Simulation summary

AlO<sub>2</sub>H in Pmn2<sub>1</sub>, orthorhombic / r2SCAN / average volume per atom: 7.0 Å³ per atom [measured: volume = 7.05 Å³/atom (diffraction)]